Calculated properties

crystal  symmetry  case  functional  calculated energy band gap [eV]  lab value
CaMoO4  I41/a  (001) surface, 8.3 Å film  r2SCAN  3.78  bulk CaMoO4 (I41/a): band gap = 3.87 eV (powder, optical band gap)